Computed values

Within HSE06+D3, LuBiO4 in P2_1/c, monoclinic is found to have a ΔE_f of -2.07 eV/atom. Within r2SCAN, SrBe4O5 in C2, monoclinic is found to have a ΔE_f of -2.96 eV/atom. FeCo3Pt2 in P2/c, monoclinic was studied in r2SCAN, where its ΔE_f equals -0.12 eV/atom. BiZnReO7 in P-3, trigonal was studied in r2SCAN+rVV10, where its ΔE_f equals -1.40 eV/atom. BiCuS2 in Pnma, orthorhombic was studied in r2SCAN+rVV10, where its ΔE_f equals -0.37 eV/atom. Experimentally, BiCuS2 (Pnma) has a formation enthalpy of -138.2 kJ/mol (298 K, EMF). Within r2SCAN, Ga33O47 in Pm, monoclinic is found to have a ΔE_f of -2.02 eV/atom. Ba3SrCaO(O2)4 in P4/nmm, tetragonal was studied in r2SCAN, where its ΔE_f equals -2.20 eV/atom. Within HSE06, BaBi2O6 in P-31m, trigonal is found to have a ΔE_f of -1.32 eV/atom. Cu2MgHfO4 in P2/m, monoclinic was studied in r2SCAN, where its ΔE_f equals -2.30 eV/atom. Ni2Pt in P4/mmm, tetragonal was studied in r2SCAN, where its ΔE_f equals 0.00 eV/atom. Ba2Fe2GeO7 in P212121 was studied in r2SCAN+U, where its ΔE_f equals -2.35 eV/atom. Within r2SCAN, L12 FePd3 in Pm-3m, cubic is found to have a ΔE_f of -0.15 eV/atom. Experiment gives it a formation enthalpy of -63.99 kJ/mol (high-temperature direct synthesis calorimetry).